With rev-vdW-DF2, we obtain for H5NCl2 (space group Imm2) (+5.4% shear strain between [010] and [001]) a theoretical band gap of 5.3 eV.
With SCAN0, we obtain for CsKNb2O6 (space group Amm2) (on the lattice of RbKNb2O6) a theoretical band gap of 4.8 eV.
With HSE, we obtain for CoN2Ti (space group P3m1) (remark: doubtful: a missing or small moment may come from starting with too little spin, or none) a theoretical band gap of 0.0 eV.
With HSE, we obtain for AgCuSe4Y2 (space group Pm) (-1.2% biaxial strain in the (001) plane) a theoretical band gap of 2.2 eV.
Calculations on Cl2Po (space group Fm-3m) with HSE yield a theoretical band gap of 0.0 eV.
Calculations on S4Se2Ta2W (space group P-6m2) (-4.5% biaxial strain in the (0001) plane, other dimensions held) with HSE06+D3(BJ) yield a theoretical band gap of 0.0 eV.
Calculations on CuTiNS (space group R-3m) (at 4 GPa) with mBEEF (remark: doubtful: so small a gap may close between the k-points) yield a theoretical band gap of 0.1 eV.
Calculations on C14H12N2O4 (space group P-1) (at 3 GPa) with sX-LDA yield a theoretical band gap of 3.1 eV.
Calculations on S8TiV2W (space group Pmm2) with PBEsol+DMFT yield a theoretical band gap of 0.0 eV.
With r²SCAN, we obtain for Mg2Pd5Ag3Au2 (space group Cm) (at 5 GPa) a theoretical band gap of 0.0 eV.
With rev-vdW-DF2, we obtain for TiSe3 (titanium triselenide) (space group Cmcm) (on the lattice of TiS3) a theoretical band gap of 0.0 eV.
Calculations on F6InTl (space group R-3) (on the lattice of BiTlF6) with revTPSS yield a theoretical band gap of 2.7 eV.
With PBEsol+SOC, we obtain for F6NiPb (space group R-3) a theoretical band gap of 0.4 eV.
Calculations on Ag4As2Hg (space group R-3m) with HSE yield a theoretical band gap of 0.0 eV.
In the lab, unstrained MoP2 (orthorhombic Cmc21) shows a band gap of 0 eV (metallic, no gap). Calculations on MoP2 (molybdenum diphosphide) (space group Cmc2_1) (-0.75% uniaxial strain along [100]) with HSE yield a theoretical band gap of 0.0 eV.
Calculations on C7H9NO2S (space group P1) (+1.5% biaxial strain in the (100) plane, other dimensions held) with HSE06+D3(BJ) yield a theoretical band gap of 5.2 eV.
Calculations on 2H-BaNiO3 (space group P63/mmc) (-1% biaxial strain in the (11-20) plane) with HSE yield a theoretical band gap of 3.2 eV.
Calculations on Br2CdI4InRb (space group C2) (+0.75% biaxial strain in the (001) plane) with DD-RSH-CAM yield a theoretical band gap of 4.0 eV.
In the lab, Ag2GeTe3 (phase not stated) shows a band gap of 0.25 eV (existence of the compound disputed). With SCAN0, we obtain for Ag2GeTe3 (space group Cmc2_1) a theoretical band gap of 1.4 eV.
Calculations on BrClCsKO8 (space group R3m) with MN12-SX yield a theoretical band gap of 6.2 eV.
With HSEsol, we obtain for CsTe5TiU (space group Pmma) (+2.4% biaxial strain in the (001) plane) a theoretical band gap of 0.0 eV.
With HSE06+D3, we obtain for CS2 (space group P42/mnm) a theoretical band gap of 4.1 eV.
With evGW0@PBEsol, we obtain for ordered Mg0.4Zn0.6Se (space group Imm2) a theoretical band gap of 3.0 eV.
With HSE, we obtain for Zr3Te (space group I-4) a theoretical band gap of 0.0 eV.